Simulation summary

AgMoO2F4 (space group P1) was studied in r2SCAN+U, where its net moment equals 0.0 μB per atom.

Ag2IBr (space group Pna2_1, orthorhombic) was studied in r2SCAN+rVV10, where its net moment equals 0.0 μB per atom.

LiCaVO4 (space group Cc, monoclinic) was studied in r2SCAN+rVV10, where its net moment equals 0.0 μB per atom.

RbBiHgF6 (space group P-6, hexagonal) was studied in r2SCAN, where its net moment equals 0.0 μB per atom.

As measured, NaFeO2 (R-3m) has a saturation moment per atom of 1.25 μB (in a saturating field, pulsed-field magnetization to 25 T). NaFeO2 (space group P63mc) was studied in r2SCAN+U, where its net moment equals 0.0 μB per atom.

Rb2KAu2Cl (space group P-3m1, trigonal) was studied in r2SCAN, where its net moment equals 0.0 μB per atom.

Within r2SCAN, CaCuAs2 (space group P4/nmm) is found to have a net moment of 0.0 μB per atom.

Ba2MnSiO6 (space group P2_1, monoclinic) was studied in r2SCAN+U, where its net moment equals 0.0 μB per atom.

Within r2SCAN+D4, C2H2N3Cl (space group P2_1, monoclinic) is found to have a net moment of 0.0 μB per atom.

AgInSnSe4 (space group I-4) was studied in r2SCAN+rVV10, where its net moment equals 0.0 μB per atom.

Within PBE, BaCdO2 (space group I-42d, tetragonal) is found to have a net moment of 0.0 μB per atom.

Within r2SCAN, CsCuO2 (space group Cmcm) is found to have a net moment of 0.0 μB per atom.

GaAsSe (space group P213) was studied in PBE, where its net moment equals 0.0 μB per atom.

Within r2SCAN+rVV10, MgFe(OH)4 (space group P-3m1, trigonal) is found to have a net moment of 0.4 μB per atom.

Within r2SCAN, ZnS2O7 (space group C2/c) is found to have a net moment of 0.0 μB per atom.

Within r2SCAN+rVV10, Cu2PdCl6 (space group C2/m, monoclinic) is found to have a net moment of 0.0 μB per atom.

Within r2SCAN, CaTcSiO5 (space group C2/c, monoclinic) is found to have a net moment of 0.0 μB per atom.

Within r2SCAN, MgNi4Ga3 (space group Im-3m, cubic) is found to have a net moment of 0.0 μB per atom.

Mg2HgF6 (space group Pbcn, orthorhombic) was studied in r2SCAN, where its net moment equals 0.0 μB per atom.

KBaMo2O6 (space group F-43m) was studied in r2SCAN+U, where its net moment equals 0.0 μB per atom.

Within r2SCAN, YB3O6 (yttrium metaborate) (space group P1, triclinic) is found to have a net moment of 0.0 μB per atom.

C4H2S4 (space group P1, triclinic) was studied in r2SCAN+D4, where its net moment equals 0.0 μB per atom.

Within PBE0, CsF3 (cesium trifluoride) (space group R-3m, rhombohedral) is found to have a net moment of 0.0 μB per atom.

Within r2SCAN, Hf2CoCuSn2 (space group P3m1) is found to have a net moment of 0.0 μB per atom.

Within HSEsol, Cs2RbI3 (space group P4/mmm) is found to have a net moment of 0.0 μB per atom.

Ni6As (space group R-3, rhombohedral) was studied in PBE, where its net moment equals 0.1 μB per atom.

Within r2SCAN, Co5H (space group P-1, triclinic) is found to have a net moment of 1.4 μB per atom.

Within r2SCAN, MnRu2P (space group Fm-3m) is found to have a net moment of 1.0 μB per atom.

Cr2NbO6 (space group P4_2/mnm, tetragonal) was studied in r2SCAN+U, where its net moment equals 0.6 μB per atom.

Ca6PtCd3 (space group Immm, orthorhombic) was studied in r2SCAN, where its net moment equals 0.0 μB per atom.

Within PBE, A15 Cr3Ir is found to have a net moment of 0.0 μB per atom.

Pb2CoTeO6 (space group R-3, rhombohedral) was studied in r2SCAN+U, where its net moment equals 0.0 μB per atom.